Simulation summary

HSE06+D3 run on NbBr2Cl2 [Immm] finished: calculated electronic band gap = 2.02 eV
HSE06 run on Ho2MgGeO6 [#14] (remark: 4f levels left out) finished: calculated electronic band gap = 6.67 eV
r2SCAN run on Cu2CdGeTe3Se [Cm] finished: calculated electronic band gap = 0.12 eV
HSE06 run on Al2SeO6 [#136] finished: calculated electronic band gap = 3.77 eV
HSE06 run on Ba3Se2S [P-3m1] finished: calculated electronic band gap = 2.86 eV
HSE06 run on Ba2YInSe5 [Cmc21] finished: calculated electronic band gap = 2.04 eV; vs expt.: band gap 2.31 eV (powder, diffuse reflectance)
G0W0 with spin-orbit coupling run on Sc2GeTe4 [#12] finished: calculated electronic band gap = 0.91 eV
HSE06 run on Ca2AsI [#166] finished: calculated electronic band gap = 2.25 eV
HSE06 run on ZrGeTe4 [#36] finished: calculated electronic band gap = 0.67 eV; vs expt.: band gap 0.5 eV (photoresponse onset)
HSE06 run on TiGe7O16 [#71] finished: calculated electronic band gap = 3.89 eV
HSE06 run on silicon monoselenide [#36] finished: calculated electronic band gap = 1.02 eV
HSE06 run on Pr2MoB2O9 [#2] (remark: 4f levels left out) finished: calculated electronic band gap = 4.63 eV
r2SCAN run on Gd2Ni7 [#166] finished: calculated electronic band gap = 0.00 eV
HSE06 run on Sn2Si2O7 [#2] finished: calculated electronic band gap = 4.04 eV
HSE06 run on NaMg4P3 [R-3m] finished: calculated electronic band gap = 2.02 eV
r2SCAN+rVV10 run on NiSbSe [#198] finished: calculated electronic band gap = 0.00 eV